Calculated properties

We ran rVV10 on ScNbZr2H6 in Amm2, #38 (pressure: 1.5 GPa) and found that its a-axis length is 5.736 Å, its b lattice parameter is 2.989 Å, its lattice parameter c is 12.02 Å, its ρ_calc is 5.261 g/cc and its average nearest-neighbor distance is 1.982 Å.
We ran PBE on PtNi3Si4 in Pm, #6 (uniaxial [010] strain of -1.5%) and found that its a-axis length is 5.305 Å, its b lattice parameter is 3.385 Å, its lattice parameter c is 5.795 Å, its ρ_calc is 7.716 g/cc, its average nearest-neighbor distance is 2.322 Å and its shortest Pt–neighbor distance in the first coordination shell is 2.387 Å.
We ran PBEsol on NbWV2O8 in Imm2, #44 and found that its a-axis length is 6.626 Å, its b lattice parameter is 6.662 Å, its lattice parameter c is 5.805 Å, its ρ_calc is 6.566 g/cc and its average nearest-neighbor distance is 1.950 Å.
We ran PBE on beta′-AgZn and found that its a-axis length is 3.183 Å, its ρ_calc is 8.924 g/cc and its average nearest-neighbor distance is 2.756 Å. In experiments on it, a = 3.15 Å (β, CsCl type).
When Sc2InAlN4 in I-4m2 is calculated with PBEsol, the a-axis length is 4.479 Å, the lattice parameter c is 8.743 Å, the ρ_calc is 5.448 g/cc, the average nearest-neighbor distance is 2.130 Å, the shortest In–neighbor distance in the first coordination shell is 2.240 Å and the maximum first-shell bond length around indium is 2.243 Å.
When ZrTiInC in P-6m2, #187 is calculated with r2SCAN, the a-axis length is 3.253 Å, the lattice parameter c is 14.62 Å, the ρ_calc is 6.591 g/cc and the average nearest-neighbor distance is 2.425 Å.
When chalcopyrite CuGaSe2 in I-42d (-1% uniaxial strain along [110]) is calculated with PBEsol, the a-axis length is 5.542 Å, the lattice parameter c is 11.14 Å, the ρ_calc is 5.654 g/cc, the average nearest-neighbor distance is 2.389 Å, the shortest Ga–neighbor distance in the first coordination shell is 2.429 Å and the maximum first-shell bond length around gallium is 2.433 Å. Experiment gives unstrained CuGaSe2 (chalcopyrite, I-42d) a = 5.614, c = 11.03 Å (298 K) and a density of 5.56 g/cm³.
When SnSSe in P3m1, #156 (uniaxial [1-100] strain of +1.2%) is calculated with PBE+D3(BJ), the a-axis length is 3.785 Å, the lattice parameter c is 17.63 Å, the ρ_calc is 5.270 g/cc, the average nearest-neighbor distance is 2.651 Å, the shortest S–neighbor distance in the first coordination shell is 2.603 Å and the maximum first-shell bond length around sulfur is 2.629 Å.
We ran PBE on ordered Hf0.75Ti0.25O2 in P-4m2, #115 (pressure: 16 GPa) and found that its a-axis length is 3.489 Å, its lattice parameter c is 10.07 Å, its ρ_calc is 9.630 g/cc, its average nearest-neighbor distance is 2.022 Å, its shortest Hf–neighbor distance in the first coordination shell is 2.029 Å and its maximum first-shell bond length around hafnium is 2.040 Å.
We ran PBEsol on ordered Ga0.6Al0.4As0.8Sb0.2 in R3m, #160 (under biaxial strain of +0.8% in the (0001) plane) and found that its a-axis length is 4.107 Å, its lattice parameter c is 49.76 Å, its ρ_calc is 4.692 g/cc, its average nearest-neighbor distance is 2.473 Å, its shortest Al–neighbor distance in the first coordination shell is 2.469 Å and its maximum first-shell bond length around aluminum is 2.662 Å.
When ordered Ta0.25Nb0.75P in C2, #5 (under biaxial strain of -3% in the (010) plane) is calculated with PBEsol, the a-axis length is 4.551 Å, the b lattice parameter is 11.62 Å, the lattice parameter c is 4.551 Å, the ρ_calc is 8.052 g/cc, the average nearest-neighbor distance is 2.482 Å and the shortest Nb–neighbor distance in the first coordination shell is 2.482 Å.
We ran PBE on Sc3Nb3Bi2 in Amm2 (at 2 GPa) and found that its a-axis length is 5.014 Å, its b lattice parameter is 6.133 Å, its lattice parameter c is 10.84 Å, its ρ_calc is 8.283 g/cc, its average nearest-neighbor distance is 2.931 Å and its average distance from the Nb site to its first coordination shell is 3.014 Å.
We ran PBEsol on CsRbPb2Br6 in P4/mmm and found that its a-axis length is 5.854 Å, its lattice parameter c is 11.76 Å, its ρ_calc is 4.585 g/cc and its average nearest-neighbor distance is 3.171 Å.
When Na4Ag4SeSTe2 in I4mm (+3.6% biaxial strain in the (001) plane) is calculated with r2SCAN, the a-axis length is 6.366 Å, the lattice parameter c is 14.22 Å, the ρ_calc is 5.126 g/cc, the average nearest-neighbor distance is 2.850 Å, the shortest Ag–neighbor distance in the first coordination shell is 2.715 Å and the maximum first-shell bond length around silver is 3.282 Å.
When Cr5MnSb3 in Imm2, #44 is calculated with PBE, the a-axis length is 7.925 Å, the b lattice parameter is 11.54 Å and the lattice parameter c is 6.913 Å.
We ran PBEsol on ordered Ru2Ge0.5Si0.5 in P-6m2, #187 (pressure: 6 GPa) and found that its a-axis length is 4.173 Å, its lattice parameter c is 5.205 Å, its ρ_calc is 10.68 g/cc, its average nearest-neighbor distance is 2.460 Å and its average distance from the Ru site to its first coordination shell is 2.664 Å.
We ran PBEsol on Co4SiGe3 in R3 (+2% biaxial strain in the (0001) plane) and found that its a-axis length is 6.543 Å, its lattice parameter c is 7.692 Å, its ρ_calc is 8.415 g/cc, its average nearest-neighbor distance is 2.334 Å, its shortest Co–neighbor distance in the first coordination shell is 2.276 Å and its maximum first-shell bond length around cobalt is 2.857 Å.
We ran PBEsol on BFO in R3c, #161 (under biaxial strain of -0.5% in the (0001) plane) (remark: not the ground state) and found that its a-axis length is 5.432 Å, its lattice parameter c is 13.45 Å, its ρ_calc is 9.070 g/cc, its average nearest-neighbor distance is 2.026 Å, its shortest Bi–neighbor distance in the first coordination shell is 2.371 Å and its maximum first-shell bond length around bismuth is 2.430 Å. When unstrained BiFeO3 (R3c) is measured, the density is 8.4 g/cm³. When unstrained BiFeO3 (rhombohedrally distorted perovskite, R3c) is measured, a = 5.571, c = 13.868 Å (single crystal, 300 K, hexagonal setting, single-crystal X-ray diffraction).
We ran r2SCAN on PdAu3Sn in P3m1, #156 (under biaxial strain of -1.5% in the (0001) plane) and found that its a-axis length is 4.415 Å, its lattice parameter c is 5.767 Å, its ρ_calc is 13.92 g/cc, its average nearest-neighbor distance is 2.728 Å, its shortest Sn–neighbor distance in the first coordination shell is 2.759 Å and its maximum first-shell bond length around tin is 3.276 Å.
We ran PBE on příbramite (CuSbSe2) in Pnma (+2.4% biaxial strain in the (010) plane) and found that its a-axis length is 6.620 Å, its b lattice parameter is 3.994 Å, its lattice parameter c is 15.38 Å, its ρ_calc is 5.605 g/cc, its average nearest-neighbor distance is 2.493 Å and its shortest Se–neighbor distance in the first coordination shell is 2.439 Å.
When LuVHg in Fmm2, #42 is calculated with PBEsol, the a-axis length is 4.967 Å, the b lattice parameter is 4.978 Å, the lattice parameter c is 9.828 Å, the ρ_calc is 11.66 g/cc, the average nearest-neighbor distance is 2.924 Å and the shortest Lu–neighbor distance in the first coordination shell is 2.978 Å.
We ran PBE on CoPtPdNi in Cmmm, #65 (uniaxial [001] strain of +0.5%) and found that its a-axis length is 7.485 Å, its b lattice parameter is 10.67 Å, its lattice parameter c is 2.697 Å, its ρ_calc is 12.92 g/cc, its average nearest-neighbor distance is 2.567 Å and its shortest Pd–neighbor distance in the first coordination shell is 2.574 Å.
When Ni4Cd3Ge3 in P2/m, #10 (pressure: 15 GPa) is calculated with PBEsol, the a-axis length is 4.958 Å, the b lattice parameter is 3.914 Å, the lattice parameter c is 7.174 Å, the ρ_calc is 9.422 g/cc, the average nearest-neighbor distance is 2.369 Å and the shortest Cd–neighbor distance in the first coordination shell is 2.490 Å.
We ran PBE+U on AgCuVO4 in Pnma, #62 and found that its a-axis length is 9.358 Å, its b lattice parameter is 6.887 Å and its lattice parameter c is 5.463 Å. Measurements on AgCuVO4 (Pnma) find a = 9.255, b = 6.778, c = 5.401 Å (orthorhombic, 300 K, Pnma setting, single crystal X-ray diffraction, on the paper's own axes).